{"compound": "SiSn", "space_group": "#156", "method": "GGA-PBEsol", "shear modulus (Hill average) [GPa]": 35.94, "Young's modulus (Hill average) [GPa]": 90.22, "elastic constant C11 [GPa]": 113.7, "elastic constant C12 [GPa]": 39.41, "elastic constant C13 [GPa]": 27.93, "elastic constant C33 [GPa]": 134.9}
{"compound": "VNb₂CN₂", "space_group": "#156", "method": "PET-OMAD-S (machine-learned potential)", "shear modulus (Hill average) [GPa]": 109.3, "Young's modulus (Hill average) [GPa]": 291.2, "elastic constant C11 [GPa]": 466.1, "elastic constant C12 [GPa]": 180.2, "elastic constant C13 [GPa]": 220.7, "elastic constant C33 [GPa]": 430.3}
{"compound": "Sn₃ZnO₄", "space_group": "#42", "method": "SevenNet-0+D3(BJ) (machine-learned potential)", "remark": "doubtful: it relaxed to a cell whose proportions differ from the given one's by over 8%", "shear modulus (Hill average) [GPa]": 12.28, "Young's modulus (Hill average) [GPa]": 31.17, "highest zone-centre vibration of the computed cell [cm⁻¹]": 506.5, "energy relative to the Pmm2 order with 35% unlike pairs [meV/atom]": 1.371, "Poisson's ratio (Hill average)": 0.269}
{"compound": "ZrSi₅C₂Ge₄", "space_group": "#8", "method": "PET-OMat-S (machine-learned potential)", "shear modulus (Hill average) [GPa]": 38.50, "Young's modulus (Hill average) [GPa]": 100.8, "Poisson's ratio (Hill average)": 0.309, "longitudinal speed of sound in a polycrystal [km/s]": 5.845, "transverse speed of sound in a polycrystal [km/s]": 3.075, "elastic Debye temperature [K]": 386.6}
{"compound": "InGaSb2", "space_group": "P3m1", "method": "GGA-PBEsol", "remark": "doubtful", "shear modulus (Hill average) [GPa]": 24.04, "Young's modulus (Hill average) [GPa]": 61.39, "elastic constant C11 [GPa]": 79.54, "elastic constant C12 [GPa]": 30.86, "elastic constant C13 [GPa]": 23.61, "elastic constant C33 [GPa]": 97.54}
{"compound": "BaSrAsCl", "space_group": "#123", "method": "GGA-PBEsol", "shear modulus (Hill average) [GPa]": 21.67, "Young's modulus (Hill average) [GPa]": 54.41, "elastic constant C11 [GPa]": 63.71, "elastic constant C12 [GPa]": 34.38, "elastic constant C13 [GPa]": 8.91, "elastic constant C33 [GPa]": 102.3}
{"compound": "cubic SrHfO₃", "method": "LAK", "shear modulus (Hill average) [GPa]": 107.3, "Young's modulus (Hill average) [GPa]": 267.7, "elastic constant C11 [GPa]": 361.2, "elastic constant C12 [GPa]": 84.54, "elastic constant C44 [GPa]": 90.42, "lab value": "SrHfO3 (Pnma): Young's modulus 219.8 GPa (polycrystal); SrHfO3 (orthorhombic perovskite, Pnma): shear modulus 87.9 GPa (ceramic, 298 K, 91% dense, ultrasonic pulse-echo)"}
{"compound": "FeCoPdMn", "space_group": "Pmmm", "method": "SevenNet-l3i5 (machine-learned potential)", "remark": "doubtful: it relaxed to a cell whose proportions differ from the given one's by over 8%", "shear modulus (Hill average) [GPa]": 42.35, "Young's modulus (Hill average) [GPa]": 117.0, "Poisson's ratio (Hill average)": 0.381, "longitudinal speed of sound in a polycrystal [km/s]": 5.054, "transverse speed of sound in a polycrystal [km/s]": 2.216, "elastic Debye temperature [K]": 314.4}
{"compound": "In₄P₂AsBi", "space_group": "#160", "method": "SevenNet-l3i5 (machine-learned potential)", "shear modulus (Hill average) [GPa]": 19.44, "Young's modulus (Hill average) [GPa]": 50.66, "elastic constant C11 [GPa]": 66.43, "elastic constant C12 [GPa]": 28.03, "elastic constant C13 [GPa]": 27.64, "elastic constant C33 [GPa]": 89.38}
{"compound": "Sc3AlN4", "space_group": "C2/m", "method": "r²SCAN", "shear modulus (Hill average) [GPa]": 159.3, "Young's modulus (Hill average) [GPa]": 385.1, "Poisson's ratio (Hill average)": 0.209, "longitudinal speed of sound in a polycrystal [km/s]": 10.12, "transverse speed of sound in a polycrystal [km/s]": 6.143}
{"compound": "Ti₄Ni₇Ge₆", "space_group": "#229", "method": "PET-OMat-S (machine-learned potential)", "shear modulus (Hill average) [GPa]": 58.10, "Young's modulus (Hill average) [GPa]": 154.8, "elastic constant C11 [GPa]": 231.4, "elastic constant C12 [GPa]": 114.5, "elastic constant C44 [GPa]": 57.87, "Poisson's ratio (Hill average)": 0.332}
{"compound": "Ga₆InSb₇", "space_group": "#160", "method": "PET-MAD-S 1.6 (machine-learned potential)", "shear modulus (Hill average) [GPa]": 26.70, "Young's modulus (Hill average) [GPa]": 67.29, "elastic constant C11 [GPa]": 86.53, "elastic constant C12 [GPa]": 28.43, "elastic constant C13 [GPa]": 23.69, "elastic constant C33 [GPa]": 95.71}
{"compound": "Pd₆GeSi₅", "space_group": "#99", "method": "SevenNet-l3i5 (machine-learned potential)", "shear modulus (Hill average) [GPa]": 13.45, "Young's modulus (Hill average) [GPa]": 39.02, "Poisson's ratio (Hill average)": 0.451, "longitudinal speed of sound in a polycrystal [km/s]": 4.364, "transverse speed of sound in a polycrystal [km/s]": 1.308, "elastic Debye temperature [K]": 180.0}
{"compound": "Al₃PAsSb", "space_group": "#156", "method": "GGA-PBE", "shear modulus (Hill average) [GPa]": 36.87, "Young's modulus (Hill average) [GPa]": 92.60, "elastic constant C11 [GPa]": 117.5, "elastic constant C12 [GPa]": 37.41, "elastic constant C13 [GPa]": 32.15}
{"compound": "FePd", "space_group": "#194", "method": "EAM (force field)", "shear modulus (Hill average) [GPa]": 46.59, "Young's modulus (Hill average) [GPa]": 127.4, "elastic constant C11 [GPa]": 250.4, "elastic constant C12 [GPa]": 157.3, "elastic constant C13 [GPa]": 102.4, "elastic constant C33 [GPa]": 229.2}
{"compound": "La₃Pb", "space_group": "#221", "method": "PET-MAD-S 1.6 (machine-learned potential)", "shear modulus (Hill average) [GPa]": 10.60, "Young's modulus (Hill average) [GPa]": 29.43, "elastic constant C11 [GPa]": 52.26, "elastic constant C12 [GPa]": 39.36, "elastic constant C44 [GPa]": 14.79, "Poisson's ratio (Hill average)": 0.388}
{"compound": "ZrSe2", "space_group": "P-3m1", "method": "PBE+D3(BJ)", "shear modulus (Hill average) [GPa]": 26.28, "Young's modulus (Hill average) [GPa]": 63.25, "elastic constant C11 [GPa]": 109.4, "elastic constant C12 [GPa]": 21.54, "elastic constant C13 [GPa]": 9.31, "elastic constant C33 [GPa]": 48.59}
{"compound": "PbSe", "space_group": "#225", "system": "at a pressure of 4 GPa", "method": "PET-OMat-S (machine-learned potential)", "shear modulus (Hill average) [GPa]": 23.65, "Young's modulus (Hill average) [GPa]": 62.68, "elastic constant C11 [GPa]": 150.8, "elastic constant C12 [GPa]": 14.19, "elastic constant C44 [GPa]": 9.39, "Poisson's ratio (Hill average)": 0.325, "lab value": "PbSe (Fm-3m) at ambient pressure: C11 124 GPa (300 K), C12 19 GPa (300 K), Poisson's ratio 0.29 (300 K, from measured sound speeds, ultrasonic pulse-echo); PbSe (clausthalite, Fm-3m) at ambient pressure: shear modulus 25.9 GPa, Young's modulus 66.9 GPa; PbSe (cubic, Fm-3m) at ambient pressure: C44 15.53 GPa (single crystal, 298 K)"}
{"compound": "FeZnTe₂", "space_group": "#160", "method": "SevenNet-0 (machine-learned potential)", "remark": "not the ground state", "shear modulus (Hill average) [GPa]": 13.00, "Young's modulus (Hill average) [GPa]": 35.58, "elastic constant C11 [GPa]": 66.64, "elastic constant C12 [GPa]": 38.55, "elastic constant C13 [GPa]": 32.01, "elastic constant C33 [GPa]": 66.80}
{"compound": "awaruite (FeNi₃)", "method": "MEAM (force field)", "shear modulus (Hill average) [GPa]": 94.71, "Young's modulus (Hill average) [GPa]": 242.6, "elastic constant C11 [GPa]": 287.1, "elastic constant C12 [GPa]": 133.0, "elastic constant C44 [GPa]": 108.7, "lab value": "C11 250.8 GPa (rectangular parallelepiped resonance), C12 148 GPa (298 K), C44 124 GPa (298 K)"}
{"compound": "Al₃PAs₂", "space_group": "#156", "method": "PET-OMAD-S (machine-learned potential)", "shear modulus (Hill average) [GPa]": 37.80, "Young's modulus (Hill average) [GPa]": 96.55, "elastic constant C11 [GPa]": 130.6, "elastic constant C12 [GPa]": 47.46, "elastic constant C13 [GPa]": 38.64, "elastic constant C33 [GPa]": 138.9}
{"compound": "MoCo₂", "space_group": "#227", "method": "EAM (force field)", "shear modulus (Hill average) [GPa]": 70.10, "Young's modulus (Hill average) [GPa]": 185.7, "elastic constant C11 [GPa]": 247.9, "elastic constant C12 [GPa]": 140.2, "elastic constant C44 [GPa]": 83.63, "Poisson's ratio (Hill average)": 0.324}
{"compound": "Ga₂AlP₂Sb", "space_group": "#156", "method": "GGA-PBE", "shear modulus (Hill average) [GPa]": 36.22, "Young's modulus (Hill average) [GPa]": 91.39, "elastic constant C11 [GPa]": 115.2, "elastic constant C12 [GPa]": 45.45, "elastic constant C13 [GPa]": 29.78, "elastic constant C33 [GPa]": 134.4}
{"compound": "SnGeHfSiO₈", "space_group": "#44", "method": "SevenNet-l3i5 (machine-learned potential)", "shear modulus (Hill average) [GPa]": 112.7, "Young's modulus (Hill average) [GPa]": 288.4, "Poisson's ratio (Hill average)": 0.280, "longitudinal speed of sound in a polycrystal [km/s]": 7.366, "transverse speed of sound in a polycrystal [km/s]": 4.074, "elastic Debye temperature [K]": 612.9}
{"compound": "CuAl₃", "space_group": "#164", "method": "PET-OMAD-S (machine-learned potential)", "shear modulus (Hill average) [GPa]": 28.35, "Young's modulus (Hill average) [GPa]": 76.76, "elastic constant C11 [GPa]": 127.2, "elastic constant C12 [GPa]": 65.83, "elastic constant C13 [GPa]": 65.30, "elastic constant C33 [GPa]": 140.1}
{"compound": "InGa₃Al₂N₆", "space_group": "#6", "method": "SevenNet-l3i5 (machine-learned potential)", "shear modulus (Hill average) [GPa]": 84.71, "Young's modulus (Hill average) [GPa]": 216.6, "Poisson's ratio (Hill average)": 0.279, "Vickers hardness (empirical estimate) [GPa]": 12.79, "longitudinal speed of sound in a polycrystal [km/s]": 7.208, "transverse speed of sound in a polycrystal [km/s]": 3.993}
{"compound": "Pt₃PdGe₂Si₂", "space_group": "#6", "method": "PET-OMAD-S (machine-learned potential)", "shear modulus (Hill average) [GPa]": 59.35, "Young's modulus (Hill average) [GPa]": 159.1, "Poisson's ratio (Hill average)": 0.341, "longitudinal speed of sound in a polycrystal [km/s]": 4.522, "transverse speed of sound in a polycrystal [km/s]": 2.224, "elastic Debye temperature [K]": 298.5}
{"compound": "Sn3Se2Te", "space_group": "P-3m1", "method": "PET-OMat-S (machine-learned potential)", "shear modulus (Hill average) [GPa]": 23.03, "Young's modulus (Hill average) [GPa]": 58.88, "elastic constant C11 [GPa]": 73.83, "elastic constant C12 [GPa]": 24.94, "elastic constant C13 [GPa]": 34.92, "elastic constant C33 [GPa]": 60.76}
{"compound": "RuFeS₄", "space_group": "#10", "method": "r²SCAN", "shear modulus (Hill average) [GPa]": 123.0, "Young's modulus (Hill average) [GPa]": 294.2, "Poisson's ratio (Hill average)": 0.196, "longitudinal speed of sound in a polycrystal [km/s]": 7.729, "transverse speed of sound in a polycrystal [km/s]": 4.753}
{"compound": "TaVN₂", "space_group": "#187", "method": "PET-OMAD-S (machine-learned potential)", "shear modulus (Hill average) [GPa]": 215.4, "Young's modulus (Hill average) [GPa]": 525.0, "elastic constant C11 [GPa]": 576.9, "elastic constant C12 [GPa]": 159.3, "elastic constant C13 [GPa]": 148.6, "elastic constant C33 [GPa]": 749.6}
{"compound": "otavite (CdCO₃)", "method": "PBE+U", "shear modulus (Hill average) [GPa]": 34.28, "Young's modulus (Hill average) [GPa]": 92.26, "elastic constant C11 [GPa]": 184.2, "elastic constant C12 [GPa]": 94.04, "elastic constant C13 [GPa]": 77.75}
{"compound": "Zr₄Co₄Sb₃P", "space_group": "#215", "method": "PET-OMat-S (machine-learned potential)", "shear modulus (Hill average) [GPa]": 81.88, "Young's modulus (Hill average) [GPa]": 202.2, "elastic constant C11 [GPa]": 265.3, "elastic constant C12 [GPa]": 57.91, "elastic constant C44 [GPa]": 69.86, "Poisson's ratio (Hill average)": 0.235}